With HSE, we obtain for BiAl2S4 (P4/nnc) a κph(300 K) along a from HSE06 Boltzmann transport calculations of 3.78 W/(m·K), a lattice contribution to the thermal conductivity along b at 300 K (Boltzmann transport, HSE06 hybrid functional) of 3.78 W/(m·K), a lattice part of the thermal conductivity parallel to c at 300 K (Boltzmann transport theory, HSE06 hybrid DFT) of 7.43 W/(m·K), a phonon mean free path at which the normalized cumulative κL reaches 0.5 (BTE with HSE06, T = 300 K) of 61.6 nm, an orientation-averaged phonon thermal conductivity at 300 K excluding phonon-isotope scattering (BTE with the HSE06 hybrid functional) of 5.03 W/(m·K) and a four-phonon scattering rate normalized to the total rate for heat-carrying phonons at 300 K (BTE at the HSE06 level) of 7.8 %. Calculations on Sr3Ga2O6 (I4/mmm) with HSE yield a κph(300 K) along a from HSE06 Boltzmann transport calculations of 5.62 W/(m·K), a lattice contribution to the thermal conductivity along b at 300 K (Boltzmann transport, HSE06 hybrid functional) of 5.62 W/(m·K), a lattice part of the thermal conductivity parallel to c at 300 K (Boltzmann transport theory, HSE06 hybrid DFT) of 3.88 W/(m·K), a phonon mean free path at which the normalized cumulative κL reaches 0.5 (BTE with HSE06, T = 300 K) of 14.8 nm, an orientation-averaged phonon thermal conductivity at 300 K excluding phonon-isotope scattering (BTE with the HSE06 hybrid functional) of 5.05 W/(m·K) and a four-phonon scattering rate normalized to the total rate for heat-carrying phonons at 300 K (BTE at the HSE06 level) of 8.2 %. With HSE, we obtain for AlAs a κph(300 K) along a from HSE06 Boltzmann transport calculations of 98.08 W/(m·K), a lattice contribution to the thermal conductivity along b at 300 K (Boltzmann transport, HSE06 hybrid functional) of 98.08 W/(m·K), a lattice part of the thermal conductivity parallel to c at 300 K (Boltzmann transport theory, HSE06 hybrid DFT) of 98.08 W/(m·K), a phonon mean free path at which the normalized cumulative κL reaches 0.5 (BTE with HSE06, T = 300 K) of 381.6 nm, an orientation-averaged phonon thermal conductivity at 300 K excluding phonon-isotope scattering (BTE with the HSE06 hybrid functional) of 98.08 W/(m·K) and a four-phonon scattering rate normalized to the total rate for heat-carrying phonons at 300 K (BTE at the HSE06 level) of 17.0 %. Measurements on it find a thermal conductivity of 0.8 W/(cm K), or 80 W/(m K) (zincblende) and a thermal conductivity of 91 W/(m K) (300 K, handbook value). With HSE, we obtain for Ca₄YO(BO₃)₃ (Cm) a κph(300 K) along a from HSE06 Boltzmann transport calculations of 1.66 W/(m·K), a lattice contribution to the thermal conductivity along b at 300 K (Boltzmann transport, HSE06 hybrid functional) of 1.61 W/(m·K), a lattice part of the thermal conductivity parallel to c at 300 K (Boltzmann transport theory, HSE06 hybrid DFT) of 2.13 W/(m·K), a phonon mean free path at which the normalized cumulative κL reaches 0.5 (BTE with HSE06, T = 300 K) of 4.3 nm, an orientation-averaged phonon thermal conductivity at 300 K excluding phonon-isotope scattering (BTE with the HSE06 hybrid functional) of 1.84 W/(m·K) and a four-phonon scattering rate normalized to the total rate for heat-carrying phonons at 300 K (BTE at the HSE06 level) of 28.1 %. In experiments on it, the thermal conductivity is 3.01 W/(m K) (single crystal, along Z, 293 K, along dielectric axis Z) and the thermal conductivity is 2.6 W/(m K) (single crystal, along X, 293 K, along dielectric axis X). Calculations on wurtzite BP (P6₃mc) with HSE yield a κph(300 K) along a from HSE06 Boltzmann transport calculations of 504.44 W/(m·K), a lattice contribution to the thermal conductivity along b at 300 K (Boltzmann transport, HSE06 hybrid functional) of 504.44 W/(m·K), a lattice part of the thermal conductivity parallel to c at 300 K (Boltzmann transport theory, HSE06 hybrid DFT) of 408.07 W/(m·K), a phonon mean free path at which the normalized cumulative κL reaches 0.5 (BTE with HSE06, T = 300 K) of 721.9 nm, an orientation-averaged phonon thermal conductivity at 300 K excluding phonon-isotope scattering (BTE with the HSE06 hybrid functional) of 519.77 W/(m·K) and a four-phonon scattering rate normalized to the total rate for heat-carrying phonons at 300 K (BTE at the HSE06 level) of 2.0 %. In experiments on BP (F-43m), the thermal conductivity is 350 W/(m K) (300 K). In experiments on BP (zincblende, F-43m), the thermal conductivity is 4.6 W/(cm K). Calculations on δ-SrSiO₃ with HSE yield a κph(300 K) along a from HSE06 Boltzmann transport calculations of 2.06 W/(m·K), a lattice contribution to the thermal conductivity along b at 300 K (Boltzmann transport, HSE06 hybrid functional) of 2.16 W/(m·K), a lattice part of the thermal conductivity parallel to c at 300 K (Boltzmann transport theory, HSE06 hybrid DFT) of 1.99 W/(m·K), a phonon mean free path at which the normalized cumulative κL reaches 0.5 (BTE with HSE06, T = 300 K) of 29.1 nm, an orientation-averaged phonon thermal conductivity at 300 K excluding phonon-isotope scattering (BTE with the HSE06 hybrid functional) of 2.18 W/(m·K) and a four-phonon scattering rate normalized to the total rate for heat-carrying phonons at 300 K (BTE at the HSE06 level) of 6.9 %. Calculations on Cu2CdO4 (I41/a) with HSE yield a κph(300 K) along a from HSE06 Boltzmann transport calculations of 6.08 W/(m·K), a lattice contribution to the thermal conductivity along b at 300 K (Boltzmann transport, HSE06 hybrid functional) of 6.08 W/(m·K), a lattice part of the thermal conductivity parallel to c at 300 K (Boltzmann transport theory, HSE06 hybrid DFT) of 8.98 W/(m·K), a phonon mean free path at which the normalized cumulative κL reaches 0.5 (BTE with HSE06, T = 300 K) of 32.3 nm, an orientation-averaged phonon thermal conductivity at 300 K excluding phonon-isotope scattering (BTE with the HSE06 hybrid functional) of 7.13 W/(m·K) and a four-phonon scattering rate normalized to the total rate for heat-carrying phonons at 300 K (BTE at the HSE06 level) of 7.3 %. Calculations on Cu2InAlS4 (I-4) with HSE yield a κph(300 K) along a from HSE06 Boltzmann transport calculations of 5.98 W/(m·K), a lattice contribution to the thermal conductivity along b at 300 K (Boltzmann transport, HSE06 hybrid functional) of 5.98 W/(m·K), a lattice part of the thermal conductivity parallel to c at 300 K (Boltzmann transport theory, HSE06 hybrid DFT) of 6.03 W/(m·K), a phonon mean free path at which the normalized cumulative κL reaches 0.5 (BTE with HSE06, T = 300 K) of 175.3 nm, an orientation-averaged phonon thermal conductivity at 300 K excluding phonon-isotope scattering (BTE with the HSE06 hybrid functional) of 6.02 W/(m·K) and a four-phonon scattering rate normalized to the total rate for heat-carrying phonons at 300 K (BTE at the HSE06 level) of 15.0 %.